First-principles data

When CaLaPd (Cmcm, orthorhombic) is calculated with DFT-HSE06, the calculated band gap E_g is 0.00 eV.
When RbS2Sb (P-1, triclinic) is calculated with DFT-HSE06, the calculated band gap E_g is 2.69 eV.
When MgSiSr (Pnma, orthorhombic) is calculated with DFT-HSE06, the calculated band gap E_g is 0.36 eV.
When Ga7AlN8 (P3m1) is calculated with G0W0 with spin-orbit coupling, the calculated band gap E_g is 3.83 eV.
We ran HSE06+D3 on Ag2KS4Sb (I-42m, tetragonal) and found that its calculated band gap E_g is 1.34 eV.
We ran DFT-HSE06 on HInSnSr (P3m1, trigonal) and found that its calculated band gap E_g is 0.78 eV.
We ran DFT-r2SCAN on A15 AlNb3 (Pm-3n, cubic) (ISPIN = 1) and found that its calculated band gap E_g is 0.00 eV. Experiment gives AlNb3 (Pm-3n) a band gap of 0 eV (a metal, no gap).
We ran DFT-r2SCAN on In3S6Sc (I41/amd, tetragonal) and found that its calculated band gap E_g is 1.26 eV.
We ran DFT-r2SCAN on Nd2O3 (Ia-3, cubic) (remark: 4f levels left out) and found that its calculated band gap E_g is 4.16 eV. In the lab, Nd2O3 (C-form, Ia-3) shows an optical gap of 4.0 eV (film, 298 K, UV absorption edge).
When MgTiPt2 (P4/mmm) is calculated with r2SCAN+rVV10, the calculated band gap E_g is 0.00 eV.
When Al2O5Sr2 (Ima2, orthorhombic) is calculated with DFT-r2SCAN, the calculated band gap E_g is 3.57 eV.
When AsNdOZn (P4/nmm, tetragonal) is calculated with DFT-HSE06 (remark: 4f levels left out), the calculated band gap E_g is 1.64 eV. As measured, it has an optical gap of 1.9 eV (roughly, at an unstated temperature, by optical measurement).
We ran DFT-HSE06 on As2MgZn2 (P-3m1, trigonal) and found that its calculated band gap E_g is 0.70 eV.
We ran DD-r2SCANH with spin-orbit coupling on MgO5Sn2 (Cmcm, orthorhombic) and found that its calculated band gap E_g is 5.01 eV.
We ran DFT-r2SCAN on Ba4Cu6NiO15Y2 (Amm2, orthorhombic) and found that its calculated band gap E_g is 0.00 eV.
We ran DFT-HSE06 on Al17N3O21 (P1, triclinic) and found that its calculated band gap E_g is 5.91 eV.
When LiScGeO4 (Pnma) is calculated with DD-r2SCANH with spin-orbit coupling, the calculated band gap E_g is 7.41 eV.
When SmY15O24 (C2) is calculated with DD-r2SCANH (remark: 4f levels left out), the calculated band gap E_g is 6.76 eV.
When Ba2P2Zn (Ibam, orthorhombic) is calculated with G0W0 with spin-orbit coupling, the calculated band gap E_g is 1.42 eV.
When ordered In0.5Ga1.5O3 (Cm, monoclinic) is calculated with G0W0 with spin-orbit coupling, the calculated band gap E_g is 3.89 eV. In the lab, In0.5Ga1.5O3 (alloy) shows a band gap of 4.55 eV (PLD film).
We ran r2SCAN+rVV10 on Bi2InS4Cl (C2/m) and found that its calculated band gap E_g is 1.93 eV.
We ran G0W0 with spin-orbit coupling on As2In3NaSe2 (P-4m2, tetragonal) and found that its calculated band gap E_g is 1.20 eV.
We ran DFT-HSE06 on In4P4SZn (R3m, rhombohedral) and found that its calculated band gap E_g is 1.34 eV.
When AgAs2In3Se2 (P-4m2, tetragonal) is calculated with HSE06+D3, the calculated band gap E_g is 0.61 eV.